DFT results

RaTaF$_{7}$ in #11 / r²SCAN / enthalpy of formation: -3.82 eV atom⁻¹
FePt$_{3}$ in #12 / r²SCAN / enthalpy of formation: -0.21 eV atom⁻¹ [experimental value: FePt3 (Pm-3m): formation enthalpy -82.78 kJ/mol (high-temperature direct synthesis calorimetry)]
Li4SmTm3Te8 in R-3m / r2SCAN+rVV10 / enthalpy of formation: -1.51 eV atom⁻¹
C$_{10}$H$_{9}$AuBrNS in #2 / r2SCAN+rVV10 / enthalpy of formation: 0.01 eV atom⁻¹
NaLaSe4 in P4/nbm / r2SCAN+rVV10 / enthalpy of formation: -1.35 eV atom⁻¹
LaAu5 in P6/mmm / r²SCAN / enthalpy of formation: -0.49 eV atom⁻¹
K4Au2BiSb in Amm2 / r2SCAN+rVV10 / enthalpy of formation: -0.54 eV atom⁻¹
RaPtO$_{3}$ in #186 / r²SCAN / enthalpy of formation: -1.67 eV atom⁻¹
CsBr$_{4}$ in #14 / r2SCAN+rVV10 / enthalpy of formation: -0.89 eV atom⁻¹
LaCeCu$_{2}$O$_{2}$Se$_{2}$ in #99 / r²SCAN / enthalpy of formation: -2.19 eV atom⁻¹
Ca$_{2}$PdAl$_{12}$ in #125 / r²SCAN / enthalpy of formation: -0.26 eV atom⁻¹
Ce$_{2}$MgPd$_{3}$Si$_{4}$ in #115 / r²SCAN / enthalpy of formation: -0.82 eV atom⁻¹
Rb2CeThS4 in P2/m / r2SCAN+rVV10 / enthalpy of formation: -2.02 eV atom⁻¹
alpha-silver metavanadate / r²SCAN / enthalpy of formation: -1.85 eV atom⁻¹
PuZrB4 in P6/mmm, hexagonal / r²SCAN / enthalpy of formation: -0.79 eV atom⁻¹
Rb$_{3}$SnCl$_{6}$ in #14 / r2SCAN+rVV10 / enthalpy of formation: -1.85 eV atom⁻¹
Ca3GeN in Pm-3m / r²SCAN / enthalpy of formation: -0.87 eV atom⁻¹
Ni$_{2}$SbSe$_{2}$ in #194 / r2SCAN+rVV10 / enthalpy of formation: -0.32 eV atom⁻¹
SrAuGa in #44 / r²SCAN / enthalpy of formation: -0.73 eV atom⁻¹
NaBa$_{4}$Re$_{3}$O$_{12}$ in #229 / r²SCAN / enthalpy of formation: -2.40 eV atom⁻¹
Sc$_{2}$RuIn$_{3}$ in #194 / r²SCAN / enthalpy of formation: -0.37 eV atom⁻¹
BaNiIn$_{6}$ in #123 / r²SCAN / enthalpy of formation: -0.35 eV atom⁻¹
ZnF$_{2}$·2H$_{2}$O in #12 / r2SCAN+rVV10 / enthalpy of formation: -1.59 eV atom⁻¹
KYbFeO$_{3}$ in #63 / r2SCAN+U / enthalpy of formation: -2.27 eV atom⁻¹